Simulation summary

compound & space group & system & functional & remark & result & lab value \\
\hline
Ba1 N2 O4 Sr1 Ta2 & Cm & - & DFT (LDA) & - & calculated energy gap 0.50 eV & Ba1 N2 O4 Sr1 Ta2 (alloy, Pm-3m): band gap 1.95 eV (diffuse reflectance) \\
C2 Nb5 & C2/c & (110)-oriented surface, t_film = 10.0 Å & hybrid DFT (HSE06) & - & work function 3.83 eV & - \\
As2 Hg1 O7 Sr1 & P-1 & Ag-on-Hg substitution, 1 in every 4 substituted & r²SCAN+D3(BJ)-ATM & - & total spin moment per cell 1 μB; maximum local spin moment 0.504 μB & - \\
Te5 Ti3 & P-1 & P-on-Te substitution (site 4 of 5), 1 in every 20 substituted & BEEF-vdW & - & electronic density of states near the Fermi level (within about 0.4 eV) 0.722 states/eV per atom & - \\
Se1 Sn1 Te1 & C2/m & (110)-oriented surface, t_film = 7.6 Å & TM & - & work function 4.82 eV & - \\
La2Pd6Al & P-3m1 & (10-10) surface, 9.9 Å film & HSE12s & doubtful: it includes the strain energy of another functional's geometry & surface formation energy 1.26 J/m^2 & - \\
Cu2Sb-type manganese aluminum germanide & - & As-on-Al substitution, 1 in every 8 substituted & PBEsol+DMFT & - & long-time d-shell moment in the paramagnet (maximum over sites) 2.207 μB; highest instantaneous on-site magnetic moment of the d electrons 2.765 μB & - \\
Cu1 Se1 Y2 & Cmcm & (100)-oriented surface, t_film = 7.7 Å & r²SCAN+D3(BJ) & - & surface formation energy 1.47 J/m^2 & - \\
Mg3PtAu2 & P4/mmm & (101) surface, 9.1 Å film & DFT (LDA) & - & electronic density of states near the Fermi level (within about 0.2 eV) 0.359 states/eV per atom & - \\
Al2AsSb & Pmc21 & neutral Al vacancy (site 2 of 2), 64-atom cell & DFT-PBEsol & - & mean radial shift ⟨Δr⟩ of the defect's first neighbours (negative if inward) -0.355 Å; displacement d_max of the most displaced host atom 0.500 Å & - \\
C2 Ga1 Ti4 & Cmcm & - & DFT (r2SCAN) & - & electronic density of states near the Fermi level (within about 0.4 eV) 0.484 states/eV per atom & - \\
C2 Ni1 Sc1 & - & (100) thin film, ~8 Å thick, outermost Ni replaced by Co & DFT-PBEsol & - & work function 3.93 eV & - \\